Task: estimate the r2SCAN result for the iron hafnium nitride FeHf2N4 (P63/mmc) (spin polarisation off).
Answer: D_calc 9.94 g/cm³, energy of cohesion 6.26 eV per atom and N(EF) 0.395 per eV per atom

Q: What does band alignment in G0W0 (on r2SCAN's bands) give for the (0001) surface plane of sodium barium oxide Na2Ba4O5 (P-3m1) (remark: about 0.7 eV more on a face of like energy)?
A: The G0W0 ionization potential of the most stable surface is 3.85 eV and the G0W0 electron affinity is -0.39 eV.

Task: estimate the HSE06 result for rubidium magnesium trichloride (RbMgCl3) (Pm-3m).
Answer: calculated min. direct gap 6.22 eV

Task: estimate the r2SCAN+rVV10 result for the potassium hafnium selenide KHf2Se4 (P21/m).
Answer: D_calc 6.05 g/cm³, ΔE vs. competing phases -23 meV atom⁻¹, energy of cohesion 5.17 eV per atom and N(EF) 0.32 per eV per atom

Task: estimate the r2SCAN result for Ag2GaBO4 (I-4).
Answer: D_calc 6.65 g/cm³, ΔE vs. competing phases 77 meV atom⁻¹ and energy of cohesion 4.74 eV per atom

Task: estimate the HSE06 result for the cobalt aluminum oxide CoAl3O6 (Ia-3).
Answer: calculated band-gap energy 4.3 eV

Q: What does r2SCAN give for KNaLiTlF6 (P21)?
A: The mean atomic volume is 14 A^3/atom.

Task: estimate the r2SCAN result for the (310) surface plane of thorium palladium germanide Th3Pd2Ge4 (C2/m).
Answer: work function 3.6 eV

Q: What does r2SCAN+rVV10 give for La2Ba2GeSe3 (Pmma)?
A: The bulk elastic modulus is 51 GPa.

Q: What does r2SCAN give for intermetallic CsCo43Ni2 (P-31m) (remark: the magnetic order is undecided)?
A: The net magnetization is 1.7 μ_B/atom.

Experimentally, Bi2O3 (P-421c) has a volume of 16.91 Å³/atom (diffraction).
Q: What does r2SCAN give for bismuth sesquioxide (Bi2O3) (P1)?
A: The mean atomic volume is 17 A^3/atom.

Q: What does r2SCAN+rVV10 give for GdPb11SbTe17 (P1) (remark: the magnetic order is undecided)?
A: The net magnetization is 0.2 μ_B/atom.

Task: estimate the r2SCAN result for HfPbB (P-3m1).
Answer: ΔHf -0.5 eV per atom

Task: estimate the r2SCAN result for GdSn2TaV8O28 (P21/c) (remark: the magnetic order is undecided).
Answer: largest site-resolved magnetic moment 6.84 Bohr magnetons, magnetisation μ0M 0.12 T and lowest energy among non-FM spin configurations, referenced to FM 0.0 meV per magnetic atom

Task: estimate the r2SCAN result for the (051) surface of Hf3Pt2CuInSn2 (Imm2) (remark: may be polar).
Answer: surface energy per unit area 1.9 J/m2

Q: What does r2SCAN+rVV10 give for NaGe10MoTe8Se4 (P3m1) (remark: with spin-orbit coupling)?
A: The ΔE vs. competing phases is 117 meV atom⁻¹.

Q: What does r2SCAN give for interstitial N in Ti20Ga7Sn8 (C2/m)?
A: The binding energy of a single interstitial N atom is 2.85 eV, the excess volume of the cell with one added N atom over the pristine cell is -1.6 Å3 and the net cell magnetic moment change ΔM for one added N atom is -0.28 Bohr magnetons.

Q: What does r2SCAN give for intermetallic NbPt (Pmmn)?
A: The bulk elastic modulus is 244 GPa.

Q: What does r2SCAN, over all directions give for ordered Ga0.25Al0.75N (P63mc)?
A: The electron effective mass m* is 0.28 m_0.

Task: estimate the r2SCAN result for intermetallic Ir6Zn (I4/mmm).
Answer: ΔHf 0.0 eV per atom

Q: What does PBEsol give for Ta15C13 (Immm)?
A: The mean atomic volume is 12 A^3/atom.

Task: estimate the r2SCAN result for AlSF (P-6m2).
Answer: ΔHf -2.2 eV per atom

Q: What does r2SCAN give for the (001) surface plane of calcium indium oxide (CaIn2O4) (P4122) (remark: may be polar)?
A: The surface energy per unit area is 1.6 J/m2.

Task: estimate the HSEsol result for BaSrSi2P4 (I-4).
Answer: ΔHf -0.8 eV per atom

Q: What does HSE06 give for the cesium hafnium molybdenum oxide Cs8HfMo6O24 (C2/m)?
A: The calculated min. direct gap is 5.59 eV.

Q: What does r2SCAN give for a Zr8Hf4C8S5(0001) slab (R3m)?
A: The surface energy per unit area is 0.0 J/m2.

Task: estimate the r2SCAN result for the (100) surface plane of hafnium molybdate (HfMo2O8) (P4/nnc).
Answer: surface energy per unit area 0.4 J/m2

Task: estimate the GW (G0W0 from r2SCAN) result for TiSO6H2 (P-1).
Answer: calculated band-gap energy 5.8 eV

Task: estimate the r2SCAN result for the thorium iron chloride Th2Fe2Cl (P63/mmc).
Answer: D_calc 8.48 g/cm³, energy of cohesion 5.06 eV per atom and N(EF) 0.429 per eV per atom

Task: estimate the r2SCAN+rVV10 result for the (11-1) surface of InGaI3 (P21/c) (remark: perhaps lowered by a distortion).
Answer: surface energy per unit area 0.2 J/m2

Task: estimate the r2SCAN result for an intermetallic YHf2Re6(110) slab (Cmcm).
Answer: surface energy per unit area 2.7 J/m2

Task: estimate the r2SCAN+U result for Ca4Ni4CrO3(PO4)(P2O7)3 (P1).
Answer: shear modulus of elasticity 42 GPa and Young modulus 107 GPa